First-principles data

NiPdSiGe [P21, No. 4], 2/2 superlattice | PBEsol | formation energy: -0.48 eV/atom
wurtzite gallium antimonide [P63mc, No. 186] | SCAN | calculated band-gap energy: 0.00 eV [experiment: GaSb (P63mc): band gap 0.84 eV (nanostructure, monochromated valence EELS onset)]
NbOS, ultrathin sheet, bilayer, 180° twist, O above a hollow site | optB86b-vdW (remark: doubtful) | work function Φ: 6.14 eV
PtTe2, sheet, two layers, turned 180°, Te over Te | PBE+D3(BJ) | a: 3.972 Å | average distance from each atom to its closest neighbor: 2.690 Å | thickness d from the bottommost to the topmost atom: 9.531 Å | spacing d between monolayer centers in the bilayer: 6.716 Å
GaInAg2Se4 [I-4, No. 82], 3/3 superlattice | PBEsol (remark: doubtful: the gap is so narrow that the bands may be crossed or inverted) | calculated band-gap energy: 0.04 eV [experiment: AgGa0.5In0.5Se2 (alloy, I-42d): band gap 1.4 eV (optical transmission edge)]
TiMn2Co4Sb [P4/nmm, No. 129], 2/2 superlattice | PBE | net spin moment: 1.37 μB/atom
Cs2SnBr3Cl3 [R-3m], 2 + 2 superlattice | r2SCAN | electron effective mass m*: 0.49 m₀
gold | PET-OMAD-S (machine-learned potential) | volume per atom: 16.9 Å³/atom [experiment: volume 16.96 Å³/atom (diffraction)]
Hf2C [P42/mnm, No. 136] | PW91 | near-Fermi-level density of states (DOS, window half-width ≈ 0.4 eV): 0.576 states/eV per atom
ordered In0.5Ga0.5Te, ultrathin sheet, parallel-stacked bilayer with Te in the hollow position | PBE+D3(BJ) | a: 4.182 Å | average distance from each atom to its closest neighbor: 2.691 Å | thickness d from the bottommost to the topmost atom: 13.81 Å | spacing d between monolayer centers in the bilayer: 8.488 Å
TlLuPI, ultrathin sheet, 2L, parallel, top-layer Tl over bottom-layer I | rVV10 (remark: doubtful) | E_vac − E_CBM: 3.95 eV
NbTaO4F2 [P4/mmm, No. 123], 1/1 superlattice | PBEsol (remark: doubtful) | electron effective mass m*: 0.51 m₀